First-principles data

MgO (Fm-3m), +2.4% biaxial strain in the (111) plane
functional: PBE
strain energy per atom: 11.95 meV/atom
direction-averaged in-plane stress σip (positive for tension): 8.281 GPa

ordered Hf0.75Ti0.25S2, two-dimensional crystal, under an in-plane biaxial strain of +2%
functional: MACE-MPA-0+D3(BJ) (machine-learned potential)
remark: without LO-TO splitting
highest optical phonon frequency at Γ: 341 cm-1

orthorhombic ordered AlP0.25As0.75 (Amm2, orthorhombic)
functional: PBE
orientationally averaged effective hole mass (harmonic average): 0.253 m₀
polycrystalline shear modulus in the Voigt-Reuss-Hill approximation: 41.59 GPa
Hill-averaged Young's modulus: 104.4 GPa
Hill-averaged Poisson ratio: 0.255
empirically estimated Vickers hardness: 6.280 GPa

monoclinic MgCdZn2S4 (Pm, monoclinic), +3% (001) biaxial strain
functional: HSE06@PBE
calculated Eg^dir: 2.678 eV

CuPt-ordered Ga0.5Al0.5As (R3m, rhombohedral)
functional: GFN1-xTB (tight binding)
average volume per atom: 23 Å^3/atom

tetragonal HfSi4Ge5 (I-4m2, tetragonal)
functional: PBE
remark: without LO-TO splitting
highest optical phonon frequency at Γ: 379 cm-1

tetragonal ordered Mo0.5W0.5N (P4/mmm, tetragonal), P = 2.5 GPa
functional: PBEsol
a-axis length: 3.035 angstrom
lattice constant c: 4.296 angstrom
D_calc: 12.91 g cm⁻³
mean nearest-neighbour (NN) spacing: 2.146 angstrom
⟨d⟩ from the W site to its 6 NNs: 2.147 angstrom

tetragonal In2AgCuCl8 (P-4, tetragonal)
functional: HSEsol
calculated Eg: 2.9 eV

orthorhombic Sn2CTe6 (C222, orthorhombic), P = 1 GPa
functional: PBE
maximum first-shell bond length around tellurium: 2.817 angstrom
volume strain εV: -5.390 %

rhombohedral BaHgSe2 (R-3m, rhombohedral)
functional: r2SCAN
orientationally averaged effective hole mass (harmonic average): 0.762 m₀
C11: 24.01 GPa
C12: 17.26 GPa
C13: 21.36 GPa
C33: 59.49 GPa

TiNbGe2 (Cmmm)
functional: PBE+SOC
D(E) averaged from about 0.2 eV below to about 0.2 eV above EF: 0.546 states/eV per atom
mean Fermi velocity ⟨vF⟩: 4.070 10⁵ m/s

hexagonal tungsten mononitride (P-6m2, hexagonal)
functional: optB88-vdW
formation enthalpy: -0.3 eV/atom
measured: formation enthalpy = -24.5 kJ/mol, or -0.127 eV/atom (δ, WC-type, 298 K)

tetragonal HfPdGe (P4/nmm, tetragonal)
functional: PET-OMAD-S (machine-learned potential)
wavenumber of the lowest-lying optical phonon at the Brillouin zone centre (negative if imaginary): 75.15 cm-1

monoclinic PtPdGeSi (Pm, monoclinic), +3% (010) biaxial strain
functional: r2SCAN
D(E) averaged from about 0.2 eV below to about 0.2 eV above EF: 0.253 states/eV per atom

monoclinic ordered Zr0.5Ti0.5O2 (Pc, monoclinic)
functional: PBEsol
a-axis length: 4.951 angstrom
length of lattice vector b: 4.956 angstrom
lattice constant c: 5.341 angstrom
D_calc: 5.180 g cm⁻³
mean nearest-neighbour (NN) spacing: 1.912 angstrom
β angle of the conventional unit cell: 96.42 degrees
measured: Zr0.5Ti0.5O2 (orthorhombic, Pbcn): density = 5.06 g/cm³

cubic vanadium nitride
functional: GFN1-xTB (tight binding)
B0: 159 GPa
measured: VN (Fm-3m): bulk modulus = 267.7 GPa (film, from elastic constants measured by line-focus acoustic microscopy)

monoclinic ordered Hf0.5Zr0.5O2 (Pc, monoclinic)
functional: r2SCAN
average volume per atom: 11 Å^3/atom

trigonal WMoSeTe3 (P-3m1, trigonal)
functional: optB88-vdW
calculated Eg: 0.4 eV

triclinic SiGe3N4O2 (P1, triclinic), [010] axis strained uniaxially by +1.6%
functional: PBE
average volume per atom: 14 Å^3/atom

orthorhombic NbMoTi2Si4 (Pmm2, orthorhombic)
functional: PET-MAD-S 1.6 (machine-learned potential)
remark: doubtful: it relaxed to a cell whose proportions differ from the given one's by over 8%
polycrystalline shear modulus in the Voigt-Reuss-Hill approximation: 66.69 GPa
Hill-averaged Young's modulus: 174.6 GPa
Hill-averaged Poisson ratio: 0.309
longitudinal sound speed in the polycrystalline material: 6.598 km s⁻¹
vt (polycrystal): 3.471 km s⁻¹
Debye temperature from elastic constants: 469.8 K

α-bismuth ferrite
functional: HSE06
calculated Eg^dir: 3.333 eV
maximum local spin moment: 3.938 Bohr magnetons
measured: ordered moment = 3.7 μB (perovskite, for Fe, neutron diffraction)

spinel In2CdSe4 (Fd-3m), on the lattice of Lu2CdSe4
functional: PBEsol
mean nearest-neighbour (NN) spacing: 2.692 angstrom
⟨d⟩ from the In site to its 6 NNs: 2.759 angstrom

Zr2NP (R-3m)
functional: PBE
D(E) averaged from about 0.2 eV below to about 0.2 eV above EF: 0.277 states/eV per atom
mean Fermi velocity ⟨vF⟩: 3.877 10⁵ m/s

wurtzite Si0.5Ge0.5
functional: r2SCAN
calculated Eg^dir: 0.780 eV